Calculated properties

FeAgSe2 (space group I-42d), on the lattice of AgFeS2 / DFT-r2SCAN / net moment: 0.00 μB per atom
Hg3Te2Cl2 (space group I213) / DFT-HSE06 / calculated smallest direct gap: 2.915 eV [expt.: smallest direct gap 2.82 eV (295 K, absorption edge)]
PtCuY2 (space group Fm-3m) / DFT-PBEsol / density of states within about 0.2 eV of the Fermi level: 0.630 states/eV per atom / mean Fermi velocity: 5.273 10⁵ m/s / Drude plasma energy (mean over directions): 5.183 eV / resistivity times mean free path, ρλ (mean over directions): 10.86 10⁻¹⁶ Ω m²
WNbTa4 (space group Amm2) / WC / calculated band gap: 0.00 eV
In3Al2As5 (space group R3m) / evGW0@r2SCAN / calculated band gap: 1.10 eV
BiCd2ScO6 (space group R3) / DD-RSH-CAM / calculated band gap: 3.61 eV
AlRb2F6 (space group P-3m1) / DFT-PBEsol / volume: 15.5 Å³ per atom
MoFr2OBr5 (space group I4mm) / DFT-r2SCAN / mean electron mass: 1.76 electron masses
Al3As2Sb (space group Imm2) / DFT-PBEsol / calculated band gap: 0.97 eV
Al3In2N3P2 (space group R3m) / DFT (LDA) / energy of formation: -0.55 eV per atom
Al2ZnNi5 (space group Cmmm) / DFT-PBEsol / resistivity at 300 K: 12.2 μΩ cm
Bi3SbSe2Te4 (space group R3m) / r2SCAN+D3(BJ) / volume: 32.2 Å³ per atom
BSe (boron monoselenide) (space group Fmm2) / rev-vdW-DF2 / volume: 16.5 Å³ per atom
BiCa4Te2Br (space group I4/mmm) / DFT-r2SCAN / volume: 32.3 Å³ per atom
Hf2IClBr4 (space group Pm) / r2SCAN+D3(BJ) / volume: 31.8 Å³ per atom
ordered Sr0.25Ba0.75S (space group R-3m) / DFT-PBEsol / mean electron mass: 0.43 electron masses
FeCaOTe (space group P21/m) / DFT-PBEsol / bulk modulus: 56 GPa
MgZnCd2Te3Se (space group Cm) / DFT-PBEsol / mean electron mass: 0.09 electron masses
Tl (space group P63/mmc) / DFT-PBEsol / lattice constant a: 3.491 Å / lattice constant c: 5.416 Å / density: 11.87 g/cm³ / mean distance to the nearest neighbour: 3.376 Å [expt.: a = 3.47, c = 5.52 Å (α, hcp), density 11.85 g/cm³ (hex)]
InAl4Sb5 (space group Cm) / DSH / calculated band gap: 1.78 eV
Sn4SSe2Te (space group Pmm2) / DFT-PBEsol / highest zone-centre vibration of the computed cell: 179.3 cm⁻¹
FeSi2 (space group Fm-3m), -1% biaxial strain in the (111) plane / DFT-r2SCAN / lowest optical phonon at the zone centre (negative if imaginary): 305.7 cm⁻¹
AuCs5O2Se (space group P4/mmm) / DFT (LDA) (remark: doubtful) / hole mass (harmonic mean over directions): 1.593 m_e
Ga5InN4As2 (space group P1) / DFT-r2SCAN / mean distance from Ga to its 2 nearest neighbours: 1.991 Å